Calculations on ordered Ge0.875Sn0.125 (P3m1) with PBEsol yield a ρ of 5.353 g cm⁻³, a mean distance to the closest neighbouring atom of 2.481 angstrom, an a of 4.089 angstrom, a cell length c of 13.44 angstrom and an avg. NN distance at the Sn site (4 neighbors) of 2.588 angstrom.
Calculations on AgNi2Sn (Fm-3m) with PBEsol yield a ρ of 10.14 g cm⁻³, a mean distance to the closest neighbouring atom of 2.635 angstrom, an a of 6.085 angstrom and an avg. NN distance at the Ag site (8 neighbors) of 2.635 angstrom.
In the lab, PbZrO3 (Pm-3m) shows a density of 7.9826 g/cm³ (cubic perovskite, 520 K, X-ray density from lattice constant) and a = 4.16 Å (cubic perovskite, paraelectric, 523 K). With PBE, we obtain for cubic perovskite PZO a ρ of 7.835 g cm⁻³, a mean distance to the closest neighbouring atom of 2.267 angstrom, an a of 4.187 angstrom and an avg. NN distance at the Pb site (12 neighbors) of 2.961 angstrom.
Calculations on SrCdO2 (P4/mmm) with PBEsol yield a ρ of 6.444 g cm⁻³, a mean distance to the closest neighbouring atom of 2.451 angstrom, an a of 3.493 angstrom, a cell length c of 4.901 angstrom and an avg. NN distance at the Cd site (6 neighbors) of 2.463 angstrom.
With PBEsol, we obtain for Pb2Zn2Ca (P4/nmm) a ρ of 7.844 g cm⁻³, a mean distance to the closest neighbouring atom of 2.864 angstrom, an a of 4.641 angstrom, a cell length c of 11.51 angstrom and a Pb-site bond distance averaged over the first neighbor shell of 2.781 angstrom.
With PBEsol, we obtain for ordered PdGe0.25Si0.75 (Pmc2_1) a ρ of 8.136 g cm⁻³, a mean distance to the closest neighbouring atom of 2.447 angstrom, an a of 3.447 angstrom, a b lattice parameter of 12.26 angstrom, a cell length c of 5.626 angstrom and an avg. NN distance at the Pd site (10 neighbors) of 2.671 angstrom.
Calculations on MoVS2Te2 (P3m1) with PBE+D3(BJ) yield a ρ of 6.331 g cm⁻³, a mean distance to the closest neighbouring atom of 2.484 angstrom, an a of 3.328 angstrom, a cell length c of 12.75 angstrom and an avg. NN distance at the V site (3 neighbors) of 2.331 angstrom.
With PBE, we obtain for CoFeC2 (Pmc2_1) a ρ of 7.018 g cm⁻³, a mean distance to the closest neighbouring atom of 1.730 angstrom, an a of 2.526 angstrom, a b lattice parameter of 3.761 angstrom, a cell length c of 6.914 angstrom and an avg. NN distance at the C site (2 neighbors) of 1.502 angstrom.
In the lab, CdCs2Se2O6 (R-3m) shows a = 5.825, c = 20.801 Å (298 K, diffraction). With PBEsol, we obtain for CdCs2Se2O6 (R-3m) a ρ of 5.176 g cm⁻³, a mean distance to the closest neighbouring atom of 2.045 angstrom, an a of 5.826 angstrom, a cell length c of 20.70 angstrom and an avg. NN distance at the Cs site (9 neighbors) of 3.189 angstrom.
As measured, FeCo2Ge (Fm-3m) has a = 5.738 Å (Heusler). Calculations on Heusler FeCo2Ge (Fm-3m) with PBEsol yield a ρ of 8.996 g cm⁻³, a mean distance to the closest neighbouring atom of 2.453 angstrom, an a of 5.666 angstrom and an avg. NN distance at the Ge site (8 neighbors) of 2.453 angstrom.
When unstrained SiC (β, fcc, F-43m) is measured, the density is 3.17 g/cm³. With PBE, we obtain for 3C-silicon carbide (uniaxial strain ∥ [001]: -0.5%) a ρ of 3.179 g cm⁻³, a mean distance to the closest neighbouring atom of 1.895 angstrom, a smallest first-neighbour distance of carbon of 1.895 angstrom, a longest center-to-vertex distance in the C coordination polyhedron of 1.895 angstrom and an average strain perpendicular to the loading direction of 0.126 %.
With PBE, we obtain for BaSrMgReO6 (F-43m) (+1.5% uniaxial strain along [001]) a ρ of 6.650 g cm⁻³, a mean distance to the closest neighbouring atom of 2.140 angstrom, a smallest first-neighbour distance of magnesium of 2.082 angstrom, a longest center-to-vertex distance in the Mg coordination polyhedron of 2.142 angstrom and an average strain perpendicular to the loading direction of -0.425 %.
With PBEsol, we obtain for Al2CoIr (P4/mmm) a ρ of 10.26 g cm⁻³, a mean distance to the closest neighbouring atom of 2.498 angstrom, an a of 2.922 angstrom, a cell length c of 5.787 angstrom and an avg. NN distance at the Ir site (8 neighbors) of 2.575 angstrom.
When AgTaO3 (perovskite type) is measured, the density is 9.244 g/cm³ (X-ray cell volume). With PBE, we obtain for pyrochlore silver tantalate a ρ of 7.669 g cm⁻³, a mean distance to the closest neighbouring atom of 2.127 angstrom, an a of 10.53 angstrom and an avg. NN distance at the Ta site (6 neighbors) of 1.989 angstrom.
With PBEsol, we obtain for Lu2YLaO6 (P4/mmm) a ρ of 7.697 g cm⁻³, a mean distance to the closest neighbouring atom of 2.253 angstrom, an a of 4.173 angstrom, a cell length c of 8.345 angstrom and an avg. NN distance at the Lu site (6 neighbors) of 2.087 angstrom.
Calculations on BeCdSeTe (P3m1) with PBE yield a ρ of 5.231 g cm⁻³, a mean distance to the closest neighbouring atom of 2.405 angstrom, an a of 4.163 angstrom, a cell length c of 6.937 angstrom and an avg. NN distance at the Be site (4 neighbors) of 2.453 angstrom.
With PBEsol, we obtain for Al2NP (Ima2) a ρ of 2.755 g cm⁻³, a mean distance to the closest neighbouring atom of 2.032 angstrom, an a of 6.878 angstrom, a b lattice parameter of 7.000 angstrom and a cell length c of 9.911 angstrom.
Calculations on W6CaO18 (P6/mmm) with PBEsol yield a ρ of 6.603 g cm⁻³, a mean distance to the closest neighbouring atom of 1.934 angstrom, an a of 7.384 angstrom, a cell length c of 7.621 angstrom and an avg. NN distance at the Ca site (6 neighbors) of 2.621 angstrom.
With PBEsol, we obtain for ordered BaCd0.5Hg0.5O2 (Pmn2_1) a ρ of 7.848 g cm⁻³, a mean distance to the closest neighbouring atom of 2.344 angstrom, an a of 3.639 angstrom, a b lattice parameter of 6.220 angstrom, a cell length c of 12.18 angstrom and an O-site bond distance averaged over the first neighbor shell of 2.245 angstrom.
Calculations on PdNi (P-6m2) with PBEsol yield a ρ of 10.75 g cm⁻³, a mean distance to the closest neighbouring atom of 2.591 angstrom, an a of 2.655 angstrom, a cell length c of 4.177 angstrom and an avg. NN distance at the Pd site (12 neighbors) of 2.623 angstrom.
Calculations on SnSrCO (P3m1) with rev-vdW-DF2 yield a ρ of 5.110 g cm⁻³, a mean distance to the closest neighbouring atom of 2.209 angstrom, an a of 3.767 angstrom, a cell length c of 6.195 angstrom and an avg. NN distance at the Sr site (3 neighbors) of 2.326 angstrom.
With PBE, we obtain for Rb2Ge2H5Br (P4/mmm) a ρ of 3.498 g cm⁻³, a mean distance to the closest neighbouring atom of 2.351 angstrom, an a of 4.399 angstrom, a cell length c of 9.842 angstrom and an avg. NN distance at the Ge site (5 neighbors) of 2.137 angstrom.
Calculations on MgCdB2C2 (Pmm2) with PBEsol yield a ρ of 4.488 g cm⁻³, a mean distance to the closest neighbouring atom of 1.890 angstrom, an a of 2.618 angstrom, a b lattice parameter of 5.172 angstrom, a cell length c of 4.984 angstrom and an avg. NN distance at the Cd site (12 neighbors) of 2.802 angstrom.
With PBE, we obtain for Ba3SnTi2O9 (P4/mmm) a ρ of 6.283 g cm⁻³, a mean distance to the closest neighbouring atom of 2.184 angstrom, an a of 4.084 angstrom, a cell length c of 12.21 angstrom and an avg. NN distance at the Ba site (12 neighbors) of 2.885 angstrom.
In experiments on Fe3S4 (greigite, Fd-3m), the density is 4.049 g/cm³ (directly measured, natural mineral). With PBEsol, we obtain for iron(II,III) sulfide (F-43m) a ρ of 4.985 g cm⁻³, a mean distance to the closest neighbouring atom of 2.101 angstrom, an a of 9.238 angstrom and an avg. NN distance at the S site (4 neighbors) of 2.230 angstrom.
Calculations on niobium monotelluride (P6_3/mmc) with PBEsol yield a ρ of 8.019 g cm⁻³, a mean distance to the closest neighbouring atom of 2.767 angstrom, an a of 4.473 angstrom, a cell length c of 5.271 angstrom and an avg. NN distance at the Nb site (8 neighbors) of 2.833 angstrom.
Calculations on CdCsI2Br (C2) with PBEsol yield a ρ of 5.121 g cm⁻³, a mean distance to the closest neighbouring atom of 3.054 angstrom, an a of 8.515 angstrom, a b lattice parameter of 15.65 angstrom, a cell length c of 7.057 angstrom and a β angle of the conventional unit cell of 127.0 °.
With r2SCAN, we obtain for Ir3Ge7 (Im-3m) (uniaxial strain ∥ [001]: +1%) a ρ of 10.86 g cm⁻³, a mean distance to the closest neighbouring atom of 2.543 angstrom, a smallest first-neighbour distance of germanium of 2.500 angstrom, a longest center-to-vertex distance in the Ge coordination polyhedron of 2.605 angstrom and an average strain perpendicular to the loading direction of -0.248 %.
In the lab, S (S8 molecular solid, Fddd) shows a density of 2.07 g/cm³ (298 K). With PBE, we obtain for sulphur (C2/m) a ρ of 2.682 g cm⁻³, a mean distance to the closest neighbouring atom of 2.278 angstrom, a b lattice parameter of 3.580 angstrom and a β angle of the conventional unit cell of 101.8 °.
Experiment gives Ti2Sr3O7 (I4/mmm) a = 3.9, c = 20.4 Å (Ruddlesden-Popper). With PBE, we obtain for Ruddlesden–Popper Ti2Sr3O7 a ρ of 4.916 g cm⁻³, a mean distance to the closest neighbouring atom of 2.128 angstrom, an a of 3.938 angstrom, a cell length c of 20.50 angstrom and an avg. NN distance at the Ti site (6 neighbors) of 1.975 angstrom.
When InLi (Fd-3m) is measured, the density is 5.158 g/cm³ (single crystal, 293 K). Calculations on InLi (Pm-3m) with PBEsol yield a ρ of 5.433 g cm⁻³, a mean distance to the closest neighbouring atom of 2.891 angstrom, an a of 3.339 angstrom and an avg. NN distance at the In site (8 neighbors) of 2.891 angstrom.
With PBE+D3(BJ), we obtain for WPBr (P-6m2) a ρ of 9.182 g cm⁻³, a mean distance to the closest neighbouring atom of 2.545 angstrom, an a of 3.168 angstrom, a cell length c of 12.27 angstrom and an avg. NN distance at the P site (3 neighbors) of 2.444 angstrom.